Simulation summary

At the PBEsol level, monoclinic Ru2Ni intermetallic in C2/m (-1.5% equibiaxial strain in (001), other strain components zero) shows a mean density of states in a window of roughly ±0.2 eV centred on E_F of 1.139 states/eV per atom, a strain-induced change in total energy of 13.08 meV per atom and an average in-plane stress (σ_xx + σ_yy)/2 (tensile > 0) of -11.36 GPa.

At the WC level, monoclinic VMoCl4 (vanadium molybdenum chloride) in P2/m shows a mean density of states in a window of roughly ±0.2 eV centred on E_F of 0.380 states/eV per atom, a near-E_F spin polarization of 56.86 % and a maximum local spin moment of 1.936 Bohr magnetons.

According to AM05, tetragonal B1 S1 W4 in I-4m2 has a mean density of states in a window of roughly ±0.2 eV centred on E_F of 0.610 states/eV per atom.

At the PBE+U level, CdVO3 in Pm-3m (at 12 GPa) shows a mean density of states in a window of roughly ±0.2 eV centred on E_F of 0.354 states/eV per atom.

At the PBEsol level, hexagonal TaCrMo2N4 (tantalum chromium molybdenum nitride) in P-6m2 (uniaxial strain ∥ [11-20]: -2.25%, transverse dimensions constant) shows a mean density of states in a window of roughly ±0.2 eV centred on E_F of 0.445 states/eV per atom, a strain-induced change in total energy of 9.890 meV per atom and a uniaxial stress (tension positive) of -15.01 GPa.

At the PBE level, tetragonal Mo2FeB2 (molybdenum iron boride) in P4/mbm (uniaxial [100] strain of -1%) shows a mean density of states in a window of roughly ±0.2 eV centred on E_F of 0.530 states/eV per atom, a near-E_F spin polarization of -29.92 % and a maximum local spin moment of 1.643 Bohr magnetons.

At the r2SCAN level, trigonal AuGaSe2 (gold gallium selenide) in P-3m1 shows a mean density of states in a window of roughly ±0.2 eV centred on E_F of 0.332 states/eV per atom and a mean magnitude of the group velocity on the Fermi surface of 5.302 10⁵ m/s.

According to LAK, hexagonal Re1 S2 Se2 Ti1 in P-6m2 has a mean density of states in a window of roughly ±0.2 eV centred on E_F of 0.440 states/eV per atom, a near-E_F spin polarization of 96.58 % and a maximum local spin moment of 0.888 Bohr magnetons.

At the AM05 level, orthorhombic Ge1 O4 W1 in Cmmm shows a mean density of states in a window of roughly ±0.2 eV centred on E_F of 0.289 states/eV per atom.

According to r2SCAN+D3(BJ), rhombohedral PbSnBi2 intermetallic in R3m has a mean density of states in a window of roughly ±0.2 eV centred on E_F of 0.259 states/eV per atom and a mean magnitude of the group velocity on the Fermi surface of 3.513 10⁵ m/s.

According to PBEsol, orthorhombic TiMoB4 (titanium molybdenum boride) in Pmmm has a mean density of states in a window of roughly ±0.2 eV centred on E_F of 0.336 states/eV per atom.

At the PBEsol level, α-Zr (applied [0001]–[1-100] shear of +1.12%) shows a mean density of states in a window of roughly ±0.2 eV centred on E_F of 1.016 states/eV per atom, a mean magnitude of the group velocity on the Fermi surface of 3.326 10⁵ m/s, a strain-induced change in total energy of 0.209 meV per atom and a τ_shear of 0.261 GPa.

At the PBE level, trigonal ReRu4Ir3 intermetallic in P3m1 (ε_biax = -3% in the (11-20) plane) shows a mean density of states in a window of roughly ±0.2 eV centred on E_F of 0.711 states/eV per atom.

According to PBEsol, tetragonal Mg2Sn3O5 (magnesium tin oxide) in I-4m2 (in the unit cell of Mg2Zn3O5) has a mean density of states in a window of roughly ±0.2 eV centred on E_F of 0.219 states/eV per atom.

According to LDA, monoclinic Ir2PtRuSi4 (iridium platinum ruthenium silicide) in Pm has a mean density of states in a window of roughly ±0.2 eV centred on E_F of 0.258 states/eV per atom.

At the r2SCAN level, Ta2WTiSi4 in Pmm2 shows a mean density of states in a window of roughly ±0.2 eV centred on E_F of 0.400 states/eV per atom.

At the PBE level, a sheet of HfZrP2Br2 shows a mean density of states in a window of roughly ±0.2 eV centred on E_F of 0.247 states/eV per atom.

According to LDA, hexagonal PdNi intermetallic in P-6m2 (ε_biax = +1.5% in the (10-10) plane) has a mean density of states in a window of roughly ±0.2 eV centred on E_F of 2.092 states/eV per atom, a mean magnitude of the group velocity on the Fermi surface of 1.932 10⁵ m/s, a near-E_F spin polarization of -80.08 % and a maximum local spin moment of 0.822 Bohr magnetons.

At the PBEsol level, hcp Ni in P63/mmc (+3% biaxial strain in the (0001) plane) shows a mean density of states in a window of roughly ±0.2 eV centred on E_F of 2.105 states/eV per atom, a near-E_F spin polarization of -83.33 %, a maximum local spin moment of 0.645 Bohr magnetons, a strain-induced change in total energy of 21.76 meV per atom and an average in-plane stress (σ_xx + σ_yy)/2 (tensile > 0) of 10.41 GPa. As measured, unstrained Ni (Fm-3m) has an ordered moment of 0.62 μB (for Ni, neutron scattering).

At the PBE level, monoclinic Zr2TiNiSi4 (zirconium titanium nickel silicide) in Pm (ε_biax = -1.5% in the (100) plane) shows a mean density of states in a window of roughly ±0.2 eV centred on E_F of 0.520 states/eV per atom, a strain-induced change in total energy of 4.823 meV per atom and an average in-plane stress (σ_xx + σ_yy)/2 (tensile > 0) of -3.294 GPa.

According to r2SCAN, orthorhombic TiSi (titanium silicide) in Cmmm (ε_biax = +4.5% in the (001) plane) has a mean density of states in a window of roughly ±0.2 eV centred on E_F of 0.592 states/eV per atom, a strain-induced change in total energy of 34.11 meV per atom and an average in-plane stress (σ_xx + σ_yy)/2 (tensile > 0) of 7.769 GPa.

At the PBEsol level, cubic Hf1 K1 La1 Nb1 O6 in F-43m shows a mean density of states in a window of roughly ±0.2 eV centred on E_F of 0.252 states/eV per atom.

According to r2SCAN+rVV10, cubic Sr2CrHfO6 (strontium chromium hafnium oxide) in Fm-3m has a mean density of states in a window of roughly ±0.2 eV centred on E_F of 0.397 states/eV per atom, a near-E_F spin polarization of 100 % and a maximum local spin moment of 2.062 Bohr magnetons.

According to r2SCAN, orthorhombic Ti2Ta2Ru5Al intermetallic in Amm2 (remark: doubtful) has a mean density of states in a window of roughly ±0.2 eV centred on E_F of 0.290 states/eV per atom.

According to revTPSS, orthorhombic Ti2NbAl5 intermetallic in Pmm2 has a mean density of states in a window of roughly ±0.2 eV centred on E_F of 0.469 states/eV per atom.

According to PBE, hexagonal ReWTe4 (rhenium tungsten telluride) in P-6m2 has a mean density of states in a window of roughly ±0.2 eV centred on E_F of 0.566 states/eV per atom.

At the LAK level, tetragonal Bi1 Mg1 Re1 Sb1 in I4/mmm (at a pressure of 3 GPa) shows a mean density of states in a window of roughly ±0.2 eV centred on E_F of 0.677 states/eV per atom.

At the PBEsol level, orthorhombic Ti2MoN3 (titanium molybdenum nitride) in Immm shows a mean density of states in a window of roughly ±0.2 eV centred on E_F of 0.455 states/eV per atom.

At the PBEsol level, Sr3Mg3N4 in P2/m (remark: doubtful) shows a mean density of states in a window of roughly ±0.2 eV centred on E_F of 0.037 states/eV per atom.

According to optB88-vdW, Ga2BC2 in I4/mmm has a mean density of states in a window of roughly ±0.2 eV centred on E_F of 0.144 states/eV per atom.

According to SCAN, hexagonal MnB2 (manganese boride) in P6/mmm (applied [11-20]–[0001] shear of +4.5%) (remark: not the ground state) has a mean density of states in a window of roughly ±0.2 eV centred on E_F of 0.380 states/eV per atom, a mean magnitude of the group velocity on the Fermi surface of 4.244 10⁵ m/s, a near-E_F spin polarization of 4.75 % and a maximum local spin moment of 2.182 Bohr magnetons. Experiment gives unstrained MnB2 (P6/mmm) an ordered moment of 2.6 μB (for Mn, 77 K).

According to PBE, orthorhombic Hf2 N5 Nb2 Si1 in Immm has a mean density of states in a window of roughly ±0.2 eV centred on E_F of 0.366 states/eV per atom.